Simulation summary

Ir6ZnGa5 (Immm) by DFT-r2SCAN -> formation energy from the elements -0.45 eV atom⁻¹
Mg2HgTe3 (Cc), (010) surface by the study of adsorption in HSE06 (starting from r²SCAN+rVV10's structures) -> E_ads of CO (HSE06) -0.37 eV
zinc-blende beryllium oxide (110) by DFT-r2SCAN -> ionization potential 7.54 eV
Sn2TlSe3 (103) (Immm, no. 71) by RPBE (remark: relaxed again to a volume 9% larger than its try's) -> adsorption energy of CO calculated with the RPBE functional -0.02 eV, adsorption energy of COOH calculated with the RPBE functional 0.13 eV, difference in adsorption energies ΔΔE_ads(CO − COOH) at the RPBE level -0.15 eV
RhSi15C16 (Cm, no. 8) by DFT-r2SCAN -> net magnetization 0.00 μ_B/atom
Zn3K2Se4 (Ibam, no. 72) by DFT-r2SCAN -> computed band gap Eg 2.61 eV; vs experiment: Zn3K2Se4 (P2/c): band gap 2.97 eV (powder, diffuse reflectance)
Hf3LiN4 (I4/mmm, no. 139) by r²SCAN+rVV10 -> cell volume per atom 11.1 Å³ per atom
V5Ge (P42/mmc, no. 131) by revTPSS -> cell volume per atom 13.1 Å³ per atom
beta-diniobium carbide (10-10) (P-31m, no. 162) by DFT-r2SCAN -> electron work function 3.28 eV
stannite CdAg2GeSe4, start: HSE06, carriers: electrons by G0W0@HSE06, with spin-orbit coupling where it matters, at 300 K -> electron DOS effective mass (G0W0) 0.11 mₑ
Nb24GaLa7O72 (Cm, no. 8) by DFT-r2SCAN -> cell volume per atom 14.0 Å³ per atom
KGdMo2O8 (potassium gadolinium molybdate) (Pbcn, no. 60), (031) face by DFT-r2SCAN -> specific surface energy 0.44 J m⁻²
Pt3Mg5 (C2/m, no. 12) by DFT-r2SCAN -> cell volume per atom 17.6 Å³ per atom
Dy2SbSe (Pmmn) by DFT-r2SCAN -> density 8.21 g/cm^3, energy relative to competing phases 9 meV per atom, Fermi-level density of states 0.32 per eV per atom
InHg3I4 (113) (Cmcm, no. 63) by r²SCAN+rVV10 -> specific surface energy 0.21 J m⁻²
orthorhombic lutetium molybdate, K at an interstitial site by DFT-r2SCAN (remark: may include the filling of a band) -> single-atom potassium binding energy in the host 1.06 eV, voltage for inserting one potassium atom 1.06 V